First-principles data

Within DFT (r2SCAN), Ta5SnH4 (P-4m2) is found to have a volume of 12.0 Å³ per atom.

Within r²SCAN+rVV10, BaPt2Sb2 (P4/nmm, No. 129) is found to have a volume of 24.0 Å³ per atom.

KGeI3 (Cc, No. 9) was studied in r²SCAN+rVV10, where its volume equals 37.3 Å³ per atom.

NaNbSi2O7·3H2O (P1, No. 1) was studied in DFT (r2SCAN), where its volume equals 9.8 Å³ per atom.

hexagonal OsB2 was studied in HSE06+D3, where its volume equals 8.7 Å³ per atom. As measured, OsB2 (Pmmn) has a volume of 9.14 Å³/atom (diffraction).

Within DFT (r2SCAN), BaB2C5 (C2, No. 5) is found to have a volume of 13.3 Å³ per atom.

ScMoC2 (R-3m, No. 166) was studied in DFT (r2SCAN), where its volume equals 11.1 Å³ per atom.

CaHfRh4Si4 (P4/mmm, No. 123) was studied in DFT (r2SCAN), where its volume equals 15.8 Å³ per atom.

Within DFT (r2SCAN), ThB2P2O10 (Cc) is found to have a volume of 14.8 Å³ per atom.

Within hybrid DFT (HSE06), delafossite CuBO2 is found to have a volume of 7.5 Å³ per atom.

NaTl2PO4 (P21/m, No. 11) was studied in DFT (r2SCAN), where its volume equals 16.4 Å³ per atom.

Within DFT (r2SCAN), BiNbS2 (P63/mmc, No. 194) is found to have a volume of 21.9 Å³ per atom.

NiRhAs (P4/nmm, No. 129) was studied in DFT (r2SCAN), where its volume equals 13.1 Å³ per atom. As measured, NiRhAs (P4/nmm) has a volume of 12.93 Å³/atom (diffraction).

Within DFT (r2SCAN), monoclinic BaCO3 is found to have a volume of 15.7 Å³ per atom. In the lab, BaCO3 (Pnma) shows a volume of 15.22 Å³/atom (diffraction).

Within r²SCAN+D4, CuHS (P2/c) is found to have a volume of 14.2 Å³ per atom.

Pb2HgO2F2 (C2/m, No. 12) was studied in rev-vdW-DF2, where its volume equals 19.6 Å³ per atom.

PtBe12 (I4/mmm) was studied in r²SCAN+rVV10, where its volume equals 8.4 Å³ per atom.

Within DFT (r2SCAN), Y2Mo3Sn4 (Immm, No. 71) is found to have a volume of 22.9 Å³ per atom.

Within DFT (r2SCAN), BeH2S2 (Fdd2, No. 43) is found to have a volume of 14.2 Å³ per atom.

Within r²SCAN+rVV10, ScBi (P63/mmc) is found to have a volume of 27.3 Å³ per atom.

Within DFT (r2SCAN), Mg7Bi (P-6m2, No. 187) is found to have a volume of 23.4 Å³ per atom.

Within r²SCAN+rVV10, PdSnS (Pmn21, No. 31) is found to have a volume of 19.9 Å³ per atom.

HgCd3P2I2 (P21, No. 4) was studied in DFT (r2SCAN), where its volume equals 33.0 Å³ per atom.

Within r²SCAN+rVV10, CaPb2As2 (R-3m, No. 166) is found to have a volume of 28.4 Å³ per atom.